With GLLB-SC, we obtain for wurtzite zinc telluride in #186 (at 3 GPa) a theoretical minimum direct band gap of 2.509 eV. Experiment gives ZnTe (P63mc) a band gap of 2.3 eV (nanostructure, micro-photoluminescence of single nanowires at room temperature). With DFT-LDA, we obtain for Co4HfZrSi4 in Cmmm a volume of 12.7 Å³ per atom. With AM05, we obtain for half-Heusler LiGaSi (on the lattice of LiAlSi) a theoretical minimum direct band gap of 1.091 eV. With GGA-PBEsol, we obtain for trigonal ScInN2 in #156 (+3.6% biaxial strain in the (0001) plane) an a of 3.657 Å, a c-axis lattice parameter of 4.706 Å, a ρ of 5.721 g/cm³, an average nearest-neighbor distance of 2.112 Å, a distance from indium to the closest atom in its first coordination shell of 2.112 Å and a d_max from In to its first coordination shell of 2.328 Å. Calculations on beta-lithium antimonide (+1.6% uniaxial strain along [110]) with GGA-PBEsol yield a bulk modulus B of 32 GPa. With DFT-LDA, we obtain for tetragonal NaGaTe2 in #122 (on the lattice of CuGaTe2) a hole eff. mass (directional harmonic avg.) of 0.378 m0. Calculations on cubic TaWNbRu in #216 with GGA-PBEsol yield a resistivity ρ at 300 K of 22.9 micro-ohm cm. With GGA-PBEsol, we obtain for RbK3I4 in Pm-3m a volume of 44.7 Å³ per atom. Calculations on tetragonal NaO4Re in #88 with PBE0@PBE yield a theoretical bandgap of 5.98 eV. With r²SCAN, we obtain for tetragonal NbW3 in #123 an elastic-constant Debye temperature T_D of 363.7 K. Calculations on antifluorite Li2Te in Fm-3m (at 4.5 GPa) with WC yield a theoretical bandgap of 2.47 eV. With GGA-PBEsol, we obtain for wurtzite beryllium telluride in #186 a ρ of 5.155 g/cm³, an average nearest-neighbor distance of 2.424 Å, an a of 3.948 Å, a c-axis lattice parameter of 6.520 Å and a mean Te-site bond distance (CN = 4) of 2.427 Å. In the lab, BeTe (F-43m) shows a density of 5.09 g/cm³.